{"formula": "TiNb2MoN4", "sg": "Pmm2", "xc": "PET-OMAD-S (machine-learned potential)", "mean atomic volume [Å³/atom]": 10.0}
{"formula": "MgAg4P2", "sg": "P42/mnm", "xc": "r²SCAN", "mean atomic volume [Å³/atom]": 18.6}
{"formula": "CdHg₃S₅Zn", "sg": "R3m", "case": "at 1 GPa", "xc": "Stillinger-Weber (force field)", "mean atomic volume [Å³/atom]": 23.6}
{"formula": "PbSe₄Sr₃", "sg": "Pmmm", "xc": "rev-vdW-DF2", "mean atomic volume [Å³/atom]": 30.2}
{"formula": "BaAl2O4", "sg": "Ama2", "case": "-1% biaxial strain in the (001) plane", "xc": "SCAN+rVV10", "mean atomic volume [Å³/atom]": 14.5, "measured": "unstrained BaAl2O4 (P6322): volume = 14.82 Å³/atom (diffraction)"}
{"formula": "B₂Mn₂Rh", "sg": "Cmmm", "xc": "r²SCAN", "mean atomic volume [Å³/atom]": 10.0}
{"formula": "F₆HgInMo", "sg": "P312", "xc": "r²SCAN", "remark": "doubtful: two programs disagree under PBEsol", "mean atomic volume [Å³/atom]": 20.8}
{"formula": "Pb3PtS7Te", "sg": "R3m", "xc": "HSE06", "mean atomic volume [Å³/atom]": 27.1}